Calculated properties

Q: What does PET-OMat-S+D3(BJ) (machine-learned potential) give for Mg2SnGeN4 (space group Pc)?
A: The formation energy is -0.59 eV/atom.

Q: What does PBEsol+D3 give for a sheet of orthorhombic SiP (space group Cmc21) (1 layer) (remark: doubtful: it includes the strain energy of another functional's geometry)?
A: The formation energy is -0.08 eV/atom.

Task: estimate the vdW-DF-cx result for a two-dimensional crystal of MoSSe (space group P-3m1, #164) (1 layer) (remark: doubtful: it includes the strain energy of another functional's geometry).
Answer: formation energy -0.81 eV/atom

Task: estimate the PET-MAD-S 1.6 (machine-learned potential) result for zirconium ditelluride (space group P-3m1, #164) (remark: doubtful: it includes the strain energy of another functional's geometry).
Answer: formation energy -1.04 eV/atom
In the lab, it shows a formation enthalpy of -294.1 kJ/mol (powder, 298.15 K, fluorine combustion calorimetry).

Task: estimate the MACE-MPA-0 (machine-learned potential) result for Al3BN4 (space group P-43m).
Answer: formation energy -1.18 eV/atom

Q: What does PET-OMat-S (machine-learned potential) give for Al2MnCu (space group P4/mmm, #123)?
A: The formation energy is -0.27 eV/atom.

Q: What does DFT-PBE give for CuNiS2 (space group P3m1, #156) (remark: doubtful: it includes the strain energy of another functional's geometry)?
A: The formation energy is -0.19 eV/atom.

Q: What does DFT (LDA) give for ordered Ge0.5Si0.5O2 (space group C222_1, #20)?
A: The formation energy is -2.38 eV/atom.